{"formula": "Be2HgSe3", "sg": "Cc, #9", "xc": "PBEsol", "cell volume per atom [Å³ per atom]": 20.2}
{"formula": "spinel CdIn2O4", "sg": "Fd-3m, #227", "case": "at 12 gigapascals", "expt.": "CdIn2O4 (Fd-3m) at ambient pressure: volume 13.75 Å³/atom (diffraction)", "xc": "PBEsol", "cell volume per atom [Å³ per atom]": 12.9}
{"formula": "Cu2ZnZrSe4", "sg": "Aem2, #39", "xc": "PET-OMat-S (machine-learned potential)", "cell volume per atom [Å³ per atom]": 23.7}
{"formula": "RbLiGeF6", "sg": "P312", "xc": "HSE06", "cell volume per atom [Å³ per atom]": 15.8}
{"formula": "C6H10N2O4", "sg": "Ibam, #72", "case": "at 4 gigapascals", "expt.": "C6H10N2O4 (Ibam) at ambient pressure: volume 8.17 Å³/atom (293 K, diffraction)", "xc": "r2SCAN+D3(BJ)", "cell volume per atom [Å³ per atom]": 7.0}
{"formula": "GePb2C2Sn", "sg": "I-4m2", "xc": "HSE06", "cell volume per atom [Å³ per atom]": 21.9}
{"formula": "AgIn3Sb3", "sg": "I4mm, #107", "xc": "PBEsol", "cell volume per atom [Å³ per atom]": 24.5}
{"formula": "CdHg3S2Te2", "sg": "R3m, #160", "case": "+2% [1-100] uniaxial strain", "xc": "Stillinger-Weber (force field)", "cell volume per atom [Å³ per atom]": 29.3}
{"formula": "Ag2CuInS4", "sg": "I-42m, #121", "case": "biaxially strained by -0.8% in the (001) plane", "xc": "PET-OMat-S (machine-learned potential)", "cell volume per atom [Å³ per atom]": 22.3}
{"formula": "LaPd3", "sg": "P6_3/mmc, #194", "expt.": "LaPd3 (Pm-3m): volume 18.85 Å³/atom (diffraction)", "xc": "MACE-MPA-0 (machine-learned potential)", "cell volume per atom [Å³ per atom]": 19.2}
{"formula": "UCuSn", "sg": "P63/mmc", "case": "+1% biaxial strain in the (0001) plane", "xc": "PBEsol", "cell volume per atom [Å³ per atom]": 19.3}
{"formula": "rock-salt YTe", "sg": "Fm-3m, #225", "expt.": "volume 28.30 Å³/atom (diffraction)", "xc": "PET-MAD-S 1.6 (machine-learned potential)", "cell volume per atom [Å³ per atom]": 29.1}
{"formula": "InSn", "sg": "P-6m2, #187", "xc": "r2SCAN", "cell volume per atom [Å³ per atom]": 27.0}
{"formula": "Nb4ZrFe5", "sg": "P4/mmm, #123", "case": "at 6 gigapascals", "xc": "HSE06", "remark": "doubtful", "cell volume per atom [Å³ per atom]": 15.3}
{"formula": "Si", "sg": "Ia-3, #206", "case": "+3.6% [001] uniaxial strain", "expt.": "unstrained Si (Ia-3): volume 18.26 Å³/atom (diffraction)", "xc": "PBEsol", "cell volume per atom [Å³ per atom]": 18.4}
{"formula": "TiW2Al5", "sg": "P4/mmm, #123", "xc": "TPSS", "cell volume per atom [Å³ per atom]": 15.1}
{"formula": "ZnLuAlSe4", "sg": "I-4, #82", "case": "at 1 gigapascals", "xc": "PBEsol", "cell volume per atom [Å³ per atom]": 23.0}
{"formula": "Ni2CuAl4", "sg": "R-3m", "xc": "PBEsol", "cell volume per atom [Å³ per atom]": 14.7}
{"formula": "Ge3Sn3C4", "sg": "R3m, #160", "xc": "PBEsol", "cell volume per atom [Å³ per atom]": 16.1}
{"formula": "TaTi4W5", "sg": "P4/mmm", "xc": "optPBE-vdW", "cell volume per atom [Å³ per atom]": 16.3}
{"formula": "Ti2TeSe", "sg": "P-6m2", "xc": "PBEsol", "cell volume per atom [Å³ per atom]": 18.3}
{"formula": "YNiAl4Ga2", "sg": "R-3m, #166", "xc": "PBEsol", "cell volume per atom [Å³ per atom]": 18.3}
{"formula": "HfTi3Ge4", "sg": "Pmmm, #47", "xc": "PBEsol", "cell volume per atom [Å³ per atom]": 16.2}
{"formula": "Ca2CoO3", "sg": "C2/m, #12", "expt.": "Ca2CoO3 (Cm): volume 19.71 Å³/atom (diffraction)", "xc": "rigid-ion Morse (force field)", "remark": "not the ground state", "cell volume per atom [Å³ per atom]": 12.4}
{"formula": "CsBiSSe", "sg": "R3m, #160", "xc": "PBEsol", "cell volume per atom [Å³ per atom]": 31.3}
{"formula": "BaPbBr", "sg": "R-3m, #166", "xc": "SevenNet-0+D3(BJ) (machine-learned potential)", "cell volume per atom [Å³ per atom]": 37.5}
{"formula": "Fe2B", "sg": "I4/mcm, #140", "case": "at 1.5 gigapascals", "expt.": "Fe2B (I4/mcm) at ambient pressure: volume 9.24 Å³/atom (diffraction)", "xc": "PET-OMat-S (machine-learned potential)", "cell volume per atom [Å³ per atom]": 9.0}
{"formula": "Zr4C", "sg": "Pm-3m", "xc": "PBEsol", "cell volume per atom [Å³ per atom]": 19.2}
{"formula": "Hg3Zn3Se4Te2", "sg": "P3m1, #156", "case": "-4.5% [0001] uniaxial strain", "xc": "PBEsol", "cell volume per atom [Å³ per atom]": 27.0}
{"formula": "C4H12Cl2CoN20", "sg": "P4nc, #104", "case": "at 16 gigapascals", "expt.": "C4H12Cl2CoN20 (P4nc) at ambient pressure: volume 10.23 Å³/atom (153 K, diffraction)", "xc": "PBEsol", "cell volume per atom [Å³ per atom]": 7.4}
{"formula": "In2CaF4", "sg": "I4/mmm, #139", "xc": "r2SCAN+rVV10", "cell volume per atom [Å³ per atom]": 16.5}
{"formula": "TaRhNi4", "sg": "F-43m", "case": "+2% biaxial strain in the (111) plane", "xc": "PBEsol", "cell volume per atom [Å³ per atom]": 12.1}